DFT results

| formula | symmetry | case | functional | remark | result | experiment |
|---|---|---|---|---|---|---|
| CsO3Br | R3m | - | DFT-HSE06 | - | calculated band gap 5.88 eV | - |
| MnP-type WP | Pnma | -1% biaxial strain in the (010) plane | PET-OMat-S (machine-learned potential) | without LO-TO splitting | top optical phonon 419 cm-1 | - |
| SnSr₂Se₃ | P3̄m1, No. 164 | - | vdW-DF-cx | without LO-TO splitting | top optical phonon 183 cm-1 | - |
| Ga₃AlP₃Sb | P3m1, No. 156 | - | GFN1-xTB (tight binding) | - | elastic constant C44 24.15 GPa; Poisson's ratio (Hill average) 0.299; Vickers hardness (empirical estimate) 4.595 GPa; longitudinal speed of sound in a polycrystal 5.168 km/s; transverse speed of sound in a polycrystal 2.769 km/s; elastic Debye temperature 321.1 K | - |
| Ir2InSn | P4/mmm | - | DFT-r2SCAN | - | resistivity from phonons at 300 K (in the basal plane) 14.04 μΩ cm; resistivity from phonons at 300 K (along c) 7.369 μΩ cm; electron-phonon coupling constant λ 0.418; electrons' mean free path at 300 K 12.96 nm | - |
| zinc-blende BP | - | biaxial ε∥ = -2%, (110) plane | TM | - | energy relative to the unstrained cell 13.43 meV/atom; mean in-plane stress, positive in tension -9.524 GPa | - |
| SnHgAu₂S₃Te | Cm, No. 8 | - | PET-MAD-S 1.6 (machine-learned potential) | without LO-TO splitting | top optical phonon 335 cm-1 | - |
| AgCo2Al3 | P4/mmm | - | MS-B86bl | - | volume 13.0 Å³/atom | - |
| Cu2In | C2/c | +2.4% biaxial strain in the (010) plane | DFT-PBEsol | - | density of states within about 0.2 eV of the Fermi level 0.282 states/eV per atom; energy relative to the unstrained cell 7.541 meV/atom; mean in-plane stress, positive in tension 3.214 GPa | - |
| 3R-NbS₂ | - | under biaxial strain of +1% in the (0001) plane, other dimensions fixed | HSEsol | - | calculated band gap 0.00 eV | unstrained NbS2 (2H, P63/mmc): band gap = 0 eV (a metal, no gap) |
| CoZn₂MnSe₄ | P4̄2m, No. 111 | - | PBEsol+SOC | - | density of states within about 0.2 eV of the Fermi level 0.685 states/eV per atom; largest spin moment on one atom 3.996 μB; largest orbital moment on one atom, in size 0.229 μB | - |
| ZnSrSbH | P3m1, No. 156 | - | DFT-r2SCAN | - | mean electron mass 0.25 m_e | - |
| GaIn₄As₅ | Imm2, No. 44 | under uniaxial strain of -3% in the [100] direction | PET-OMAD-S (machine-learned potential) | - | lowest optical phonon at the zone centre (negative if imaginary) 41.55 cm⁻¹ | - |
| SnMo₂S₆ | P3̄m1, No. 164 | - | PBEsol+DMFT | - | calculated band gap 0.00 eV | - |
| AuBaGe | P6₃/mmc, No. 194 | - | DFT-r2SCAN | - | resistivity from phonons at 300 K (in the basal plane) 40.53 μΩ cm; resistivity from phonons at 300 K (along c) 346.7 μΩ cm; electron-phonon coupling constant λ 0.771; electrons' mean free path at 300 K 2.869 nm | - |
| CdZnI₄ | P222₁, No. 17 | - | PET-MAD-S 1.6 (machine-learned potential) | without LO-TO splitting | top optical phonon 188 cm-1 | - |
| As₄Se₅ | P2₁/m, No. 11 | under an applied pressure of 3 GPa | rSCAN | - | calculated band gap 1.03 eV | - |
| InBiO₃ | Pnma, No. 62 | - | MACE-MPA-0 (machine-learned potential) | - | volume 14.2 Å³/atom | volume = 13.99 Å³/atom (diffraction) |
| Al₃Au₂Ba | P6/mmm, No. 191 | - | BLYP | - | energy of formation -0.59 eV/atom | - |
| WTa₂O₈ | Cm, No. 8 | biaxial ε∥ = +1.5%, (001) plane | DFT-PBEsol | - | lattice constant a 20.94 Å; lattice constant b 3.853 Å; lattice constant c 3.858 Å; density 7.189 g/cm³; mean distance to the nearest neighbour 1.913 Å; strain normal to the (001) plane -0.447 % | - |
| Na₂KSbO₄ | I4̄2m, No. 121 | - | DFT-r2SCAN | - | density 3.481 g/cm³; mean distance to the nearest neighbour 2.105 Å; lattice constant a 5.888 Å; lattice constant c 7.452 Å; mean distance from the Sb site to its 4 nearest neighbours 1.893 Å | - |
| kesterite SnZnAgCuS₄ | - | - | DFT-PBEsol | without LO-TO splitting | top optical phonon 329 cm-1 | - |
| Al₂CuPd | Fm3̄m, No. 225 | - | vdW-DF2 | - | volume 14.8 Å³/atom | - |
| In₃CuRh₂Mg₃ | P6̄2m, No. 189 | - | DFT-r2SCAN | - | volume 17.4 Å³/atom | - |
| OsFeMn₂Si₈ | I4/mmm, No. 139 | - | DFT-PBEsol | - | energy of formation -0.40 eV/atom | - |
| GaHfSc₂ | P4/mmm, No. 123 | - | DFT-HSE06 | - | volume 21.2 Å³/atom | - |
| Ni₃W | Pm3̄n, No. 223 | - | EAM (force field) | - | shear modulus (Hill average) 28.24 GPa; Young's modulus (Hill average) 80.65 GPa; elastic constant C11 348.6 GPa; elastic constant C12 106.2 GPa; elastic constant C44 3.58 GPa; Poisson's ratio (Hill average) 0.428 | - |
| AgNi₂Co | R3̄m, No. 166 | - | DFT-PBEsol | - | longitudinal speed of sound in a polycrystal 5.382 km/s; transverse speed of sound in a polycrystal 2.723 km/s; elastic Debye temperature 396.0 K | - |
| Sn₈Cu₂AgIn | I4/mmm, No. 139 | - | DFT-PBEsol | - | lowest optical phonon at the zone centre (negative if imaginary) 30.53 cm⁻¹ | - |
| Al₃PtTaTi | Amm2, No. 38 | - | DFT-r2SCAN | - | energy of formation -0.60 eV/atom | - |
| MnAgSe₂ | I4̄2d, No. 122 | - | DFT-r2SCAN | not the ground state | net moment 0.00 μB/atom | - |
| Al₃BP₃As | Pmm2, No. 25 | - | DFT-PBEsol | - | lowest optical phonon at the zone centre (negative if imaginary) 85.77 cm⁻¹ | - |